Simulation summary

Formula	Symmetry	System	Functional	Electron band mass [m_0]	observed
KCdSb	Pnma	-	r2SCAN+rVV10	0.06	-
monoclinic CdZnP2S6	C2, #5	-	r2SCAN+rVV10	0.33	-
rhombohedral potassium calcium triiodide	R3c, #161	carriers: both	HSE06 with spin-orbit coupling where it matters	0.33	-
Zn2Al3Sb3Se2	Imm2	-	r2SCAN+rVV10	0.14	-
tetragonal RbInTe2	I4/mcm, #140	-	r2SCAN+rVV10	0.32	-
tetragonal TlSeH	I4/m, #87	-	r²SCAN	0.29	-
wurtzite gallium mononitride	P63mc, #186	-	r²SCAN	0.19	electron mass = 0.2 m_e (wurtzite)
TlIn3I3Br	Pm	-	r2SCAN+rVV10	0.26	-
α-platinic oxide	P-3m1, #164	-	r2SCAN+D4	1.00	-
triclinic CdIn2Te3Se	P1, #1	-	r2SCAN+rVV10	0.15	-
tetragonal KMnBi	P4/nmm, #129	-	r2SCAN+rVV10	0.17	-
Ge2TeI2	P-3m1	-	r2SCAN+rVV10	0.74	-